- orthorhombic Cs$_{2}$PtO$_{2}$ [#71]: DFT-r2SCAN calculated smallest direct gap 1.45 eV
- tetragonal Li$_{2}$Cu$_{2}$HfS$_{4}$ [#111]: DFT-PBE enthalpy of formation -1.0 eV/atom
- orthorhombic YVB$_{4}$ [#65]: DFT-r2SCAN magnetization M 0.0 μB/atom
- orthorhombic ScPtAl$_{2}$ [#63]: DFT-r2SCAN crystallographic density D$_{x}$ 7.06 g/cm3, decomposition energy ΔE$_{d}$ (compound minus competing phases) -22 meV atom⁻¹, cohesive energy 5.27 eV/atom, electronic DOS g(E$_{F}$) 0.37 per eV per atom
- tetragonal Li$_{2}$MnF$_{6}$ [#98]: DFT-r2SCAN average volume per atom 26 Å3/atom; vs measured: Li2MnF6 (P-3m1): volume 10.44 Å³/atom (diffraction)
- double perovskite Sm$_{2}$NiIrO$_{6}$: DFT-HSE06 (remark: 4f moments left out) largest atomic magnetic moment 1.70 μB, volume magnetization μ$_{0M}$ 0.30 T, E(lowest non-FM order) − E(FM) 5 meV per magnetic atom
- hexagonal Ti$_{2}$Nb$_{2}$Cu$_{3}$ [#191]: DFT-PBEsol average volume per atom 15 Å3/atom
- PbB4O7 [Pmn21]: the Bethe-Salpeter equation (on r2SCAN's bands) BSE binding energy of the lowest singlet exciton 0.549 eV, energy of the first bright exciton relative to the lowest singlet exciton 0.000 meV, E(first non-dark singlet) − E(S$_{1}$) 0.000 meV, total oscillator strength of the first bright excitonic transition 0.58 per nm³, lowest bright exciton oscillator strength for optimally polarised light 1.7 per nm³, ΔE$_{ST}$ 654.4 meV